DFT results

- Bi2Sb2SeTe5 (Pm), sheet, 1 layer: rev-vdW-DF2 formation energy -0.13 eV per atom
- 3R-MoS₂ (R3m), freestanding sheet, 2 layers: DFT (LDA) computed smallest direct gap 1.742 eV
- LaZn₂ (Fd3̄m), Hᵢ⁰, 24-atom cell, Zn-rich: DFT-PBEsol (remark: doubtful: it includes the strain energy of another functional's geometry) formation energy -0.19 eV
- L12 AgPt₃ (Pm3̄m): DFT-PBE density 18.02 g/cm³, mean distance to the nearest neighbour 2.827 Å, lattice constant a 3.998 Å, mean distance from Pt to its 12 nearest neighbours 2.827 Å, mean distance from Ag to its 12 nearest neighbours 2.827 Å [experiment: a = 3.9 Å (AuCu3 I type (L1_2))]
- cubic Laves phase MgZn₂, Ga_Zn, 1 in 16: DFT-PBE lattice constant a 7.403 Å, mean distance from the doped site to its 6 nearest neighbours 2.647 Å, change in volume per atom 0.747 %
- ordered Si₀.₅Ge₀.₅(0001) slab (P6̄m2), 6.5 Å film, hydrogen-capped: PET-MAD-S 1.6 (machine-learned potential) surface energy relative to the bulk and H2 molecules 0.343 J/m²
- rock-salt BaSe(001) slab, 13.3 Å film: DFT-r2SCAN mean distance to the nearest neighbour 3.266 Å, distance between the film's outermost nuclei 9.907 Å, shortest distance between two atoms 3.249 Å
- ordered SnMo₀.₅W₀.₅O₅ (Pm): DFT-r2SCAN (remark: doubtful) computed band gap 1.61 eV
- MnAlGe, (100) film, about 8 Å thick: RPBE net magnetic moment 0.90 μB per atom
- BiCuOTe(100) slab (P4/nmm), 10.0 Å film: PET-OMAD-S (machine-learned potential) surface energy 0.45 J/m²
- C₂MoTa(112̄0) slab (P6̄m2), 4.4 Å film: DFT (LDA) work function 4.49 eV
- grattarolaite (Fe₃O₇P): DFT-r2SCAN (remark: not the ground state) largest spin moment on one atom 4.165 μB [experiment: ordered moment 4.3 μB (rhombohedral, non-centrosymmetric, powder, for Fe)]
- NTa, (112̄0) thin film, about 10 Å thick, with Mo for the outermost Ta: SCAN work function 4.57 eV
- Al₂NbRu₄Ti(112̄0) slab (R3̄m), 8.6 Å film: DFT-r2SCAN work function 4.59 eV
- ordered W₀.₇₅Mo₀.₂₅S₂ (P6̄m2), Cl_S (site 2 of 4), 1 in 24: MACE-MPA-0+D3(BJ) (machine-learned potential) substitution energy 0.58 eV
- S₂Se₂SnTi (Pm), freestanding sheet, 1 layer: PBE+rVV10L density of states within about 0.2 eV of the Fermi level 0.182 states/eV per atom
- Janus PtSSe, freestanding sheet, 3 layers: DFT-PBE (remark: doubtful) work function 5.41 eV
- Cd₃S₂Se (Cm), P_Se (site 1 of 2), 1 in 6: DFT-PBE (remark: doubtful: it includes the strain energy of another functional's geometry) substitution energy 2.15 eV
- GeN₄Si₂ (Pm): PET-OMAD-S (machine-learned potential) volume 11.1 Å³ per atom
- O₂Zr(100) slab (P4₂/nmc), 7.2 Å film: HSE06@PBE ionization potential 7.08 eV
- 2H-AlP: PBE0@PBE computed band gap 3.33 eV [experiment: AlP (phase not stated): band gap 2.45 eV (approximate)]
- CrO₃ (Ama2), N_O (site 2 of 3), 16.7% N: rVV10 net spin moment of the cell 1 μB, largest spin moment on one atom 0.433 μB
- MoNbS₈W₂ (Pmm2): GFN1-xTB (tight binding) density of states within about 0.4 eV of the Fermi level 0.296 states/eV per atom
- ZrTiO4 (P2/c), (001) surface, 10.2 Å film: DFT-PBE surface energy 1.03 J/m²